BLiSe2 (space group #156) by revPBE+D3(BJ) => softest optical mode frequency at q = 0 (negative if unstable) 47.12 cm⁻¹
ordered Ta0.4Nb0.6C (space group #71) by PBEsol (remark: doubtful) => D(E) averaged from about 0.2 eV below to about 0.2 eV above EF 0.334 states/eV per atom
FeNi (space group #47) by MEAM (force field) => ΔE vs. Pmmn order -34.31 meV/atom
Ba2OS (space group R-3m) by PBEsol => softest optical mode frequency at q = 0 (negative if unstable) 64.27 cm⁻¹, ε∞ (isotropic average) 4.917, isotropically averaged refractive index n(λ → ∞) 2.217
klockmannite CuSe, at 10 GPa by PBE => calculated band gap Eg 0.00 eV
O3PbZr (space group #99) by PET-MAD-S 1.6 (machine-learned potential) => softest optical mode frequency at q = 0 (negative if unstable) -61.35 cm⁻¹
Ba2O6SnTi (space group #123), -2.4% uniaxial strain along [001] by PBE => CBM effective mass 0.39 m_e
BiCs2F6Tl (space group #225) by PBE => harmonic mean of the directional hole effective masses 0.335 m_e
O5TaV (space group #107), at 6 GPa by PBEsol => calculated minimum direct band gap 0.193 eV
Hf2VRh (space group P4/mmm), P4/mmm order with 33% unlike pairs by RPBE => D(E) averaged from about 0.4 eV below to about 0.4 eV above EF 1.054 states/eV per atom
rock-salt CdTe (space group #225), -2.25% uniaxial strain along [110] by PBEsol => mean atomic volume 26.9 A^3/atom [measured: unstrained CdTe (F-43m): volume = 34.01 Å³/atom (diffraction)]
AgCrTe2 (space group #164) by HSE03 => calculated band gap Eg 0.00 eV